Simulation summary

YOCl in R3̄m, rhombohedral by rev-vdW-DF2 -> net magnetic moment μ 0.00 μ_B/atom
Nb2CO in R-3m by DFT (PBE) -> net magnetic moment μ 0.00 μ_B/atom
Fe₃Ti₅O₁₂ in P1, triclinic by r²SCAN+U -> maximum local magnetic moment 3.43 Bohr magnetons, J_s 0.55 T, energy change from FM to the most stable non-FM ordering -16 meV per magnetic atom
KAsF₆ in P6₃mc, hexagonal by DFT (PBE) -> calculated density 1.74 g/cm3, decomposition energy ΔE_d (compound minus competing phases) 24 meV atom⁻¹, atomisation energy per atom 3.74 eV/atom
KGdGeS₄ in P2₁, monoclinic by DFT (r2SCAN) -> net magnetic moment μ 0.00 μ_B/atom
Sr₂MgTeO₆ in C2/m, monoclinic by an optimally tuned hybrid (PBE-based) -> tuned short-range exact-exchange admixture 27.8 %, spread of the WF selected for tuning 1.43 Å²
TlReO4 in I41/a by DFT (PBE) -> cell volume per atom 19.9 Å^3/atom [experimental value: TlReO4 (P21/c): volume = 18.22 Å³/atom (diffraction)]
RbFe₂S₃ in Cmcm, orthorhombic by DFT (r2SCAN) -> calculated density 3.36 g/cm3, decomposition energy ΔE_d (compound minus competing phases) -41 meV atom⁻¹, atomisation energy per atom 4.09 eV/atom